Computed values

Cs2GeO3 [P63]; PBEsol; atomic volume: 25.1 A^3/atom; vs lab value: Cs2GeO3 (P21/c): volume 22.51 Å³/atom (diffraction)
scandium titanium nitride (Sc5Ti3N8) [R-3m]; r2SCAN; formation energy per atom: -2.09 eV/atom
intermetallic ScPd2Au [P4/mmm]; r2SCAN+rVV10; density ρ: 11.79 g/cc; E_hull (compound itself excluded from the hull): -14 meV/atom; cohesive energy (E_coh): 5.10 eV/atom; DOS at the Fermi level: 0.18 per eV per atom
aluminum chromium rhodium oxide (AlCr12Rh7O48) [P1]; r2SCAN+U with independent particles and r2SCAN+U's gap, where absorption reaches 1 per μm (remark: by direct transitions alone, 0.14 eV above the indirect gap); photon energy at which the absorption coefficient reaches 1 μm⁻¹: 1.11 eV
NaBi2SbO6 [Pa-3]; r2SCAN+U; computed smallest valence-to-conduction band separation at the same k-point: 3.89 eV
Gd2MgBe2Si2O10 [P21/c]; r2SCAN; density ρ: 5.34 g/cc; E_hull (compound itself excluded from the hull): -23 meV/atom; cohesive energy (E_coh): 6.56 eV/atom
barium silver bismuth oxide (Ba3AgBi4O12) [I4/mmm]; r2SCAN; polarization-dependent reflectance difference (633 nm): 4 points; average interband ε_2 from 800 to 2500 nm: 2.0; mean absorption cross section per unit volume of a small sphere in water at wavelengths from 700 to 1350 nm: 28.4 μm² per μm³; mean absorption cross section per unit volume of a small sphere in water at wavelengths from 400 to 700 nm: 9.2 μm² per μm³
strontium titanium oxide (Sr2TiO3) [Immm]; r2SCAN; shear modulus: 66 GPa; Young's modulus: 163 GPa
HfSn2Se4 [Pbam]; HSE06; computed smallest valence-to-conduction band separation at the same k-point: 1.29 eV
samarium indium sulfide (SmInS3) [Pnma]; HSE06+D3; atomic volume: 20.5 A^3/atom
magnesium tin telluride (MgSn4Te5) [I4/m], temperature: 600, bands: hse06, carriers: holes, doping: 19; strained cells' stresses (r2SCAN+rVV10); longitudinal (P-wave) modulus fed into AMSET: 84 GPa
GdVO4 [I41/amd]; r2SCAN; density ρ: 5.48 g/cc; E_hull (compound itself excluded from the hull): -211 meV/atom; cohesive energy (E_coh): 6.59 eV/atom; vs lab value: density 5.47 g/cm³ (single crystal)
rubidium magnesium titanium bromide (Rb3MgTiBr9) [P-31m]; r2SCAN; net magnetic moment μ: 0.00 μB/atom
Be2Al2CSe3 [P-4m2], temperature: 300; Boltzmann equation in r2SCAN; average lattice thermal conductivity at 300 K (r2SCAN): 50.4 W/m-K; κ_lat along the lowest-conductivity axis (T = 300 K, BTE, r²SCAN): 36.51 W/m-K; ratio of maximum to minimum directional lattice thermal conductivity at 300 K from the Boltzmann transport equation with the r2SCAN functional: 1.57; average phonon linewidth-to-frequency ratio at 300 K from the Boltzmann transport equation with r2SCAN: 0.32 %; wave-like tunneling fraction of the lattice thermal conductivity at 300 K from the Boltzmann transport equation with r2SCAN: 0.15 %
BeAl3As3S [Pmn21], (230) surface; r2SCAN; γ_surf: 0.62 J m⁻²
intermetallic CsSr2Bi [R-3m]; r2SCAN+rVV10; density ρ: 3.34 g/cc; cohesive energy (E_coh): 2.33 eV/atom; DOS at the Fermi level: 0.599 per eV per atom